First-principles data

According to DFT (r2SCAN), scheelite-type ScVO4 [I4_1/a, No. 88] has a V/N of 10.4 Å3/atom. When ScVO4 (I41/amd) is measured, the volume is 11.72 Å³/atom (diffraction). According to DFT (r2SCAN), YCu3O6 [P31m] has a net magnetic moment μ of 0.00 Bohr magnetons per atom. At the HSE06+D3 level, SiO2(NO2)(NO3) [R-3m, No. 166] shows a calculated minimum direct band gap of 3.34 eV and a mass per unit volume of 2.18 g/cm^3. At the r2SCAN+U level, TaVO4 [I41md] shows a mass per unit volume of 7.38 g/cm^3. At the r2SCANh level, ScTa3N6 [Ia-3, No. 206] shows a formation enthalpy of -1.47 eV/atom. At the BEEF-vdW level, Ta4N [C2/m, No. 12] (compare: mixture) shows an energy of formation ΔEf at the BEEF-vdW level of -0.502 eV/atom, a formation energy uncertainty from the BEEF-vdW ensemble of 0.081 eV/atom, an ensemble error estimate for the energy with respect to the mixture of competing phases of 8 meV atom⁻¹ and a share of ensemble functionals that energetically favor it over the mixture of competing phases of 33 %. At the r2SCAN+rVV10 level, Ni2TeS [Pmmn, No. 59] shows a largest atomic magnetic moment of 1.02 μ_B, a saturation magnetization of 0.00 T and an abs(P(EF)) of 0.00 %. According to DFT (r2SCAN), Sr2CoTeSe5 [I-4m2] has a V/N of 26.1 Å3/atom.